Simulation summary

Ta4NbC5 (space group I4/mmm); DFT (PBE); lattice constant a: 3.168 Å; c-axis length: 22.39 Å
NiAsSe (space group P213), P_Se, on 1 of 8 sublattice sites; DFT (PBE); lattice constant a: 5.849 Å; ⟨d_NN⟩ (dopant site, 4-fold coordination): 2.362 Å; lattice volume change on a per-atom basis: -1.576 %
ordered In0.75Ga0.25As (space group R3m); DFT (PBE); lattice constant a: 4.298 Å; c-axis length: 42.11 Å
SnSiO4 (space group Cmmm); DFT (PBEsol); lattice constant a: 6.276 Å; lattice parameter b: 6.438 Å; c-axis length: 2.956 Å; ρ_calc: 5.862 g/cc; avg. NN distance r_NN: 1.839 Å; mean interatomic distance between tin and its 6 nearest neighbouring atoms: 2.040 Å
HfNiSi4 (space group R-3m); DFT (PBEsol); lattice constant a: 3.676 Å; c-axis length: 23.56 Å; ρ_calc: 6.316 g/cc; avg. NN distance r_NN: 2.373 Å; shortest interatomic distance: 2.274 Å
tantalum monocarbide (space group P63mc), P_Ta (site 2 of 2), on 1 of 16 sublattice sites; DFT (PBE); lattice constant a: 3.396 Å; c-axis length: 11.01 Å; ⟨d_NN⟩ (dopant site, 4-fold coordination): 1.790 Å; lattice volume change on a per-atom basis: -2.412 %
CaFe2P2 (space group I4/mmm); DFT (PBE); lattice constant a: 3.829 Å; c-axis length: 9.925 Å; ρ_calc: 4.877 g/cc; avg. NN distance r_NN: 2.370 Å; shortest interatomic distance: 2.201 Å [observed: a = 3.855, c = 9.985 Å]
La2Ti2SiO9 (space group C2/m); DFT (r2SCAN); lattice constant a: 17.04 Å; lattice parameter b: 5.754 Å; c-axis length: 7.644 Å; β (conventional cell): 111.2 ° [observed: a = 17.029, b = 5.742, c = 7.631 Å (diffraction structure determination, on the paper's own axes)]
HfZr7N8 (space group C2/m), Nb substituting for Zr (site 2 of 4), 1 in 14; DFT (r2SCAN); lattice constant a: 11.19 Å; lattice parameter b: 6.458 Å; c-axis length: 5.597 Å; ⟨d_NN⟩ (dopant site, 6-fold coordination): 2.308 Å; lattice volume change on a per-atom basis: -0.671 %
rock-salt lutetium monosulfide; DFT (PBEsol); lattice constant a: 5.306 Å; ρ_calc: 9.206 g/cc; avg. NN distance r_NN: 2.653 Å; shortest interatomic distance: 2.653 Å [observed: a = 5.348 Å (diffraction)]
ordered NiGe0.5Si0.5 (space group P21); DFT (LDA); lattice constant a: 4.546 Å; lattice parameter b: 4.491 Å; c-axis length: 4.566 Å; ρ_calc: 7.773 g/cc; avg. NN distance r_NN: 2.345 Å; β (conventional cell): 91.26 °
NaYAgIn, (110) film, about 8 Å thick; DFT (PBE); lattice constant a: 5.125 Å; lattice parameter b: 7.746 Å; avg. NN distance r_NN: 3.115 Å; out-of-plane distance between the outermost atoms: 5.746 Å
Rb2MnS2 (space group Ibam), Bi_Mn, on 1 of 6 sublattice sites; DFT (r2SCAN) (remark: not the ground state); lattice constant a: 6.997 Å; lattice parameter b: 13.37 Å; c-axis length: 6.663 Å; ⟨d_NN⟩ (dopant site, 4-fold coordination): 2.836 Å; lattice volume change on a per-atom basis: 3.907 %
WSiC2 (space group R3m); DFT (PBEsol); lattice constant a: 3.088 Å; c-axis length: 16.76 Å
ordered ZnS0.8Se0.2 (space group Cm); DFT (PBE); lattice constant a: 6.737 Å; lattice parameter b: 3.890 Å; c-axis length: 16.07 Å
TlGaSSe (space group P-6m2); rVV10; lattice constant a: 3.932 Å; c-axis length: 16.23 Å
MgTlH3 (space group Pm-3m); DFT (PBE); lattice constant a: 4.039 Å
Al2BP3 (space group P3m1), Se_P (next to 4 Al), dopant: Se, 8.33%; DFT (r2SCAN); lattice constant a: 3.663 Å; c-axis length: 9.150 Å; ⟨d_NN⟩ (dopant site, 4-fold coordination): 2.459 Å; lattice volume change on a per-atom basis: 0.837 %
Pb5SnSe6 (space group P2/m); DFT (PBE); lattice constant a: 7.584 Å; lattice parameter b: 4.378 Å; c-axis length: 10.73 Å
NbWMo (space group Fmm2); DFT (r2SCAN); lattice constant a: 3.195 Å; lattice parameter b: 4.541 Å; c-axis length: 13.58 Å; ρ_calc: 12.56 g/cc; avg. NN distance r_NN: 2.730 Å; shortest interatomic distance: 2.707 Å
Ag5In3 (space group P-3m1), Pb substituting for Ag (site 2 of 3), 1 in 20; DFT (PBE); lattice constant a: 3.135 Å; c-axis length: 20.22 Å; ⟨d_NN⟩ (dopant site, 12-fold coordination): 3.076 Å; lattice volume change on a per-atom basis: 1.689 %
ZrSnSe4 (space group Imma); DFT (PBE); lattice constant a: 7.613 Å; lattice parameter b: 7.799 Å; c-axis length: 11.21 Å; ρ_calc: 5.246 g/cc; avg. NN distance r_NN: 2.720 Å; shortest interatomic distance: 2.701 Å
ordered W0.5Mo0.5S0.5Te1.5 (space group P3m1), Nb_Mo, on 1 of 4 sublattice sites; rev-vdW-DF2; lattice constant a: 3.465 Å; c-axis length: 13.54 Å; ⟨d_NN⟩ (dopant site, 6-fold coordination): 2.633 Å; lattice volume change on a per-atom basis: 0.855 %
SrCuP (space group P63/mmc); DFT (r2SCAN); lattice constant a: 4.106 Å; c-axis length: 8.518 Å [observed: a = 4.146, c = 8.376 Å (X-ray diffraction)]
wilkmanite (Ni3Se4) (space group C2/m), S substituting for Se (5-fold site), 6.25% S; DFT (r2SCAN); lattice constant a: 12.02 Å; lattice parameter b: 3.607 Å; c-axis length: 6.128 Å; ⟨d_NN⟩ (dopant site, 5-fold coordination): 2.386 Å; lattice volume change on a per-atom basis: -0.949 %
Ga3AlP3As (space group Cm); DFT (PBE); lattice constant a: 13.05 Å; lattice parameter b: 3.935 Å; c-axis length: 6.812 Å; ρ_calc: 3.897 g/cc; avg. NN distance r_NN: 2.391 Å; β (conventional cell): 100.0 °
VTaC2 (space group R-3m); DFT (PBE); lattice constant a: 3.076 Å; c-axis length: 14.88 Å; ρ_calc: 10.46 g/cc; avg. NN distance r_NN: 2.149 Å; shortest interatomic distance: 2.132 Å
Ta8N5 (space group P4/mmm), Sb substituting for Ta (site 4 of 4), 6.25% Sb; DFT (PBEsol); lattice constant a: 4.320 Å; c-axis length: 8.800 Å; ⟨d_NN⟩ (dopant site, 4-fold coordination): 2.296 Å; lattice volume change on a per-atom basis: 1.887 %
CdZrN2 (space group R-3m), O substituting for N, 1 in 14; DFT (PBEsol); lattice constant a: 3.297 Å; c-axis length: 16.25 Å; ⟨d_NN⟩ (dopant site, 6-fold coordination): 2.411 Å; lattice volume change on a per-atom basis: 0.511 %
silicon carbide (space group P3m1), Sb_Si (site 2 of 5), on 1 of 20 sublattice sites; DFT (PBEsol); lattice constant a: 3.105 Å; c-axis length: 12.68 Å; ⟨d_NN⟩ (dopant site, 4-fold coordination): 2.067 Å; lattice volume change on a per-atom basis: 2.264 %
CoCuAl2 (space group P4/mmm); DFT (PBEsol); lattice constant a: 2.858 Å; c-axis length: 5.906 Å; ρ_calc: 6.074 g/cc; avg. NN distance r_NN: 2.477 Å; shortest interatomic distance: 2.451 Å
LaNbO4 (space group I41/a); DFT (r2SCAN); lattice constant a: 5.403 Å; c-axis length: 11.61 Å; ρ_calc: 5.798 g/cc; avg. NN distance r_NN: 1.974 Å; shortest interatomic distance: 1.868 Å [observed: LaNbO4 (monoclinic, C2/c): density 5.906 g/cm³ (powder, X-ray density, XRD unit cell)]